Computed values

| Crystal | Space group | System | Method | Remark | Result | experimental value |
|---|---|---|---|---|---|---|
| Hf3Si3N8 | P-6 | - | PBE | - | calculated Eg (direct) 2.329 eV | - |
| Ge2SiN4 | Cc | -4.5% biaxial strain in (010), no Poisson relaxation | PBE | - | harmonic average of the effective mass of holes over crystal directions 1.213 mₑ | - |
| V6PtPd | Pm-3 | +1.5% equibiaxial strain in (001) | PBEsol | - | cell volume per atom 14 Å3/atom | - |
| CaCdZn6S8 | P-42m | - | PBE | - | cell volume per atom 22 Å3/atom | - |
| ZnGeSe2 | R-3m | - | PBEsol | - | enthalpy of formation -0.3 eV per atom | - |
| Ca3Ga2O5Cl2 | I4/mmm | under uniaxial strain of +2% in the [110] direction | PBE+D3(BJ) | - | ΔE vs. the undeformed cell 3.353 meV/atom; axial stress under uniaxial loading (tensile positive) 3.907 GPa | - |
| TiO2 | P6_222 | - | PBE | - | effective mass of electrons 1.19 mₑ | TiO2 (anatase, I41/amd): electron mass 1 m_e (approximate) |
| CaAgCoAs2 | I-4m2 | -2.25% biaxial strain in (110), no Poisson relaxation | PBEsol | not the ground state | average nearest-neighbor distance 2.583 angstrom; d_min(As–first shell) 2.450 angstrom; maximum first-shell bond length around arsenic 2.476 angstrom | - |
| β-Ga2Se3 | - | -1.5% biaxial strain in (100), no Poisson relaxation | PET-MAD-S 1.6 (machine-learned potential) | - | ΔE vs. the undeformed cell 3.310 meV/atom; average in-plane stress (tensile positive) -1.463 GPa | - |
| Pr2NiTiO6 | Fm-3m | at a pressure of 4 GPa | PBEsol | - | lattice constant a 7.599 angstrom; mass density 7.333 g/cc; average nearest-neighbor distance 2.055 angstrom; d_min(Ni–first shell) 1.897 angstrom; maximum first-shell bond length around nickel 1.897 angstrom; volume change -1.948 % | - |
| FeB2 | P6/mmm | under uniaxial strain of +2.4% in the [0001] direction | PBEsol | doubtful | ΔE vs. the undeformed cell 3.130 meV/atom | - |
| MnCoGe | P6_3/mmc | -2% equibiaxial strain in (0001) | PBEsol | - | lattice constant a 3.942 angstrom; lattice parameter c 5.076 angstrom; mass density 9.066 g/cc; average nearest-neighbor distance 2.363 angstrom; d_min(Co–first shell) 2.276 angstrom; maximum first-shell bond length around cobalt 2.606 angstrom | unstrained MnCoGe (P63/mmc): a = 4.067, c = 5.284 Å (neutron diffraction) |
| Al3As2Sb | Cm | - | r2SCAN | - | enthalpy of formation -0.5 eV per atom | - |
| Mo2S2SeTe | P3m1 | +1.5% biaxial strain in the (0001) plane | PBE+D3(BJ) | without LO-TO splitting | highest optical phonon frequency at Γ 421 cm^-1 | - |
| Ga2PAs | P-4m2 | +1% biaxial strain in the (100) plane, other dimensions held | r2SCAN | - | static dielectric constant ε0 13 | - |
| AgCu3Ni2Sn2 | Amm2 | - | PBE | - | maximum first-shell bond length around tin 2.867 angstrom | - |